First-principles data

* LiYSSe [R3m]: MACE-MPA-0 (machine-learned potential) lowest optical phonon frequency at Γ (imaginary shown as negative) 124.2 cm^-1
* CuO [P4_2/mmc], -1.6% uniaxial strain along [100]: r²SCAN volume per atom 10.6 Å^3/atom; vs measured: unstrained CuO (C2/c): volume = 10.13 Å³/atom (diffraction)
* Sn3Ge2CPb2 [R3m]: r²SCAN Debye temperature derived from elastic moduli 202.7 K
* ordered Hg0.5Zn0.5Se0.5Te0.5 [R3m]: HSE06 volume per atom 29.2 Å^3/atom
* Ba3Zr2PbO9 [P-3m1], -2.25% biaxial strain in the (0001) plane, other dimensions held: MACE-MPA-0 (machine-learned potential) energy relative to the unstrained structure 16.36 meV/atom, mean in-plane stress (negative in compression) -7.798 GPa
* ordered In0.5Ga0.5Y2N3 [Cm]: PBEsol volume per atom 15.6 Å^3/atom
* LaPd2Si [R-3m]: HSE06 Debye temperature derived from elastic moduli 214.5 K
* ordered Cd2Ta0.5Nb0.5N3 [C2]: PBEsol lowest optical phonon frequency at Γ (imaginary shown as negative) 58.82 cm^-1
* Pd10ZnAg [C2/m]: HISS volume per atom 15.0 Å^3/atom
* SrAg4 [I4/mmm]: SevenNet-l3i5 (machine-learned potential) Voigt–Reuss–Hill shear modulus 9.35 GPa, Young's modulus E in the Hill approximation 26.58 GPa, polycrystalline Poisson's ratio ν (Hill average) 0.421
* CrB-type TaB, +1.6% biaxial strain in the (001) plane: HSEsol lowest optical phonon frequency at Γ (imaginary shown as negative) 161.3 cm^-1
* ordered Ge0.5Si0.5O2 [Cmmm]: LDA computed band gap 2.97 eV
* Al4GaP3Se3 [Pmm2]: r2SCAN+D3(BJ)-ATM lowest optical phonon frequency at Γ (imaginary shown as negative) 55.50 cm^-1, one-third of the trace of the high-frequency dielectric tensor 6.711, static refractive index n(0) averaged over directions 2.591
* KAuP2 [Cm]: MACE-MPA-0 (machine-learned potential) K_0 31 GPa
* PtPbBiO6 [P312]: r2SCAN+rVV10 DOS within ~0.2 eV of E_F 0.295 states/eV per atom
* HfGeO4 [I41/amd]: LDA (remark: doubtful: it includes the strain energy of another functional's geometry) formation enthalpy -3.01 eV atom⁻¹
* Au6Sb3TeSe2 [Cm]: r²SCAN K_0 64 GPa
* ordered CsAcSe0.5S1.5 [Pm]: r²SCAN calculated density 5.130 g/cc, mean nearest-neighbour distance 3.176 Å, lattice parameter a 7.821 Å, lattice constant b 4.516 Å, lattice parameter c 8.606 Å, β (conventional cell) 107.7 degrees
* BeGeP2 [I-42d]: r²SCAN volume per atom 17.5 Å^3/atom
* Sc2TiO5 [Cmcm]: vdW-DF-C09 computed band gap 3.22 eV
* LaTi2Ga4 [I4/mmm]: PBEsol volume per atom 18.1 Å^3/atom
* VRu2 [Immm]: r²SCAN lowest optical phonon frequency at Γ (imaginary shown as negative) 81.41 cm^-1
* monteponite (CdO), +1.6% biaxial strain in the (001) plane, other dimensions held: HSE06 lowest optical phonon frequency at Γ (imaginary shown as negative) 205.1 cm^-1
* KCaClBr2 [Cmcm]: r2SCAN+D3(BJ) formation enthalpy -2.49 eV atom⁻¹
* TbRu2B2 [I4/mmm]: PBEsol+SOC net spin moment 1.21 μB/atom
* ordered HgS0.75Te0.25 [P-4m2]: r²SCAN calculated density 7.543 g/cc, mean nearest-neighbour distance 2.612 Å, lattice parameter a 4.328 Å, lattice parameter c 12.06 Å, average distance from the Hg site to its 4 nearest neighbors 2.640 Å
* Mg4ClF7 [Pm]: HSE06 volume per atom 14.5 Å^3/atom
* ZnS [P3m1], +1% biaxial strain in the (10-10) plane: Stillinger-Weber (force field) volume per atom 19.9 Å^3/atom; vs measured: unstrained ZnS (8-layer polytype, P63mc): volume = 19.71 Å³/atom (diffraction)
* CaAg4P2 [Cmmm]: HSE06 DOS within ~0.2 eV of E_F 0.191 states/eV per atom
* NbSnSSe3 [P3m1]: rVV10 (remark: doubtful: it relaxed to a cell whose proportions differ from the given one's by over 8%) formation enthalpy -0.56 eV atom⁻¹
* YGaAl2 [P4/mmm]: PBEsol (remark: doubtful) ⟨v_F⟩ 6.718 10⁵ m/s
* ordered In0.375Ga0.625P0.25As0.75 [R3m]: r2SCANh+SOC computed minimum direct band gap 0.696 eV